DFT results

crystal; symmetry; case; expt.; method; remark; result
Hf₃ZrO₈; P4̄m2, no. 115; -; -; rSCAN; -; calculated smallest direct gap 4.667 eV
Pt₅Fe₃; Pm, no. 6; -; -; AM05; doubtful: it includes the strain energy of another functional's geometry; formation energy -0.08 eV/atom
hexagonal Ge2Sb2Te5; P-3m1; +3.6% shear strain between [0001] and [1-100]; -; rev-vdW-DF2; -; "mean distance to the nearest neighbour 2.973 Å; shortest distance from Ge to its first shell of neighbours 2.951 Å; longest distance from Ge to its first shell of neighbours 3.018 Å"
FeNi₃; I4/mmm, no. 139; uniaxial strain ∥ [110]: +1.5%; -; EAM (force field); -; "energy relative to the unstrained cell 2.901 meV/atom; uniaxial stress, positive in tension 5.492 GPa"
Ba2PCl; R-3m; +1.6% uniaxial strain along [11-20]; unstrained Ba2PCl (R-3m): volume 35.15 Å³/atom (diffraction); PET-OMat-S (machine-learned potential); -; volume 36.6 Å³/atom
BaNi4PbSi2; P-6m2; on the lattice of CaNi4PbSi2; -; DFT (PBEsol); -; density of states within about 0.2 eV of the Fermi level 0.615 states/eV per atom
beta-cobalt; -; -; density 8.7 g/cm³ (β, 293 K); DFT (PBEsol); doubtful; density 9.322 g/cm³
Ni8Ge3Si5; Pm; -; -; DFT (PBEsol); -; volume 12.3 Å³/atom
Ga₃InN₄; P3m1, no. 156; -; In0.25Ga0.75N (alloy, wurtzite, P63mc): band gap 2.71 eV (film, spectroscopic ellipsometry); HSE06 hybrid DFT; -; calculated smallest direct gap 1.889 eV
Ni₂Ti₂TaSi₃; Pm, no. 6; -; -; DFT (PBEsol); -; formation energy -0.46 eV/atom
Bi₂MnTe₄; -; two-dimensional (2D) nanosheet, biaxially strained in plane by +6%; -; DFT (PBE); -; ionization potential 4.98 eV
CoNiGeSi; P21; -1.5% biaxial strain in the (010) plane; -; SevenNet-0 (machine-learned potential); -; "energy relative to the unstrained cell 3.540 meV/atom; mean in-plane stress, positive in tension -3.192 GPa"
NiAs-type scandium monotelluride; -; -; -; PET-OMat-S (machine-learned potential); without LO-TO splitting; highest zone-center phonon 214 cm-1
Ga₄InP₅; Imm2, no. 44; -; -; PBE0@PBE; -; calculated smallest direct gap 2.639 eV
TiZr₂GeO₈; Cm, no. 8; -1.2% biaxial strain parallel to (010); -; DFT-LDA; doubtful; hole mass (harmonic mean over directions) 2.891 m_e
aluminum iodide; -; two-dimensional (2D) nanosheet; -; HSE06+D3(BJ); -; ionization potential 6.90 eV
In₃Rh; P4₂/mnm, no. 136; -; -; DFT (PBE); doubtful: it includes the strain energy of another functional's geometry; formation energy -0.25 eV/atom
TaWS4; -; sheet, -1.5% uniaxial strain in its plane, at right angles to a shortest lattice vector; -; DFT (PBEsol); -; work function 5.85 eV
Sn₂GeSiO₈; Pmmm, no. 47; -; -; rigid-ion Morse (force field); without LO-TO splitting; highest zone-center phonon 969 cm-1
Zn₄SeTe₃; Pm, no. 6; -; -; DFT (PBEsol); doubtful; "mean electronic relative permittivity 8.546; long-wavelength refractive index (mean over directions) 2.923"
WIn₆O₁₂; R3̄, no. 148; -; -; DFT (PBEsol); -; electron effective mass 0.24 m_e
RuPdGe; P6₃/mmc, no. 194; -; -; MACE-MPA-0 (machine-learned potential); -; volume 14.3 Å³/atom
La2RuAlO6; Fm-3m; -; -; LAK; -; "density of states within about 0.2 eV of the Fermi level 0.337 states/eV per atom; spin polarisation near the Fermi level -99.82 %; largest spin moment on one atom 0.734 μB"
AsTe; Fm3̄m, no. 225; -; -; SevenNet-l3i5 (machine-learned potential); -; volume 26.2 Å³/atom
V₄ZrC₃; P6₃/mmc, no. 194; P = 5 GPa; -; DFT-LDA; -; volume 10.6 Å³/atom
lutetium tantalate; P4̄m2, no. 115; P = 20 GPa; -; DFT (PBE); -; change in volume -8.876 %
orthorhombic lanthanum titanium trioxide; Pnma, no. 62; +1.5% biaxial strain parallel to (001); LaTiO3 (orthorhombic perovskite, GdFeO3-type, Pnma): a = 5.644, b = 5.588, c = 7.901 Å (8 K, Pbnm setting, high-resolution neutron powder diffraction, on the paper's own axes); DFT (PBEsol); -; "lattice constant a 5.664 Å; lattice constant b 7.952 Å; lattice constant c 5.424 Å; density 6.384 g/cm³; mean distance to the nearest neighbour 2.098 Å; shortest distance from O to its first shell of neighbours 2.004 Å"
La2CoZrO6; P4/mmm; -; -; DFT (PBEsol); doubtful; "density of states within about 0.2 eV of the Fermi level 0.182 states/eV per atom; spin polarisation near the Fermi level -21.51 %; largest spin moment on one atom 0.448 μB"
TaMoCo6; P4/mmm; -; -; EAM (force field); -; bulk modulus 184 GPa
ZrHf₂C₃; Cmcm, no. 63; -; -; DFT (PBE); -; "density of states within about 0.4 eV of the Fermi level 0.141 states/eV per atom; energy relative to the I4/mmm order 0.163 meV/atom"
SnRu₂Sr₃O₉; Cmmm, no. 65; +1.5% (001) biaxial strain, out-of-plane dimension fixed; -; MACE-MPA-0 (machine-learned potential); -; "energy relative to the unstrained cell 6.120 meV/atom; mean in-plane stress, positive in tension 4.792 GPa"
YScAl2N4; Pmm2; -3% biaxial strain in the (001) plane, other dimensions held; -; DFT (PBE); doubtful; electron effective mass 0.33 m_e